Q: What does GGA-PBEsol give for LuVGe4 (space group F222) (same cell size and shape as ScVGe4)?
A: The DOS near EF (about ±0.2 eV) is 0.413 states/eV per atom.

Q: What does GGA-PBE give for ordered RuCl1.5Br1.5 (space group Pm)?
A: The calculated electronic band gap is 0.00 eV.

Q: What does GGA-PBEsol give for PbTiO2Te (space group P4mm)?
A: The enthalpy of formation is -1.64 eV per atom.

Task: estimate the HSE result for CuCrO2 (space group C2/m).
Answer: maximum spin magnetic moment on a single atom 2.901 Bohr magnetons
Experiment gives CuCrO2 (R-3m) an ordered moment of 2.8 μB (for Cr, give or take 0.2, the largest moment of an elliptical helix, at 5 K, by neutron diffraction, on a single crystal).

Task: estimate the PET-MAD-S 1.6 (machine-learned potential) result for CdO (space group Fm-3m).
Answer: average volume per atom 13.0 Å³ per atom
As measured, it has a volume of 12.94 Å³/atom (diffraction).

Q: What does MACE-MPA-0 (machine-learned potential) give for NbTi3O8 (space group P63mc)?
A: The enthalpy of formation is -3.00 eV per atom.

Q: What does GGA-PBEsol give for Hf2NbN3 (space group P-3m1)?
A: The DOS near EF (about ±0.2 eV) is 0.337 states/eV per atom.

Q: What does GGA-PBEsol give for Al3NPAs (space group P3m1)?
A: The enthalpy of formation is -0.49 eV per atom.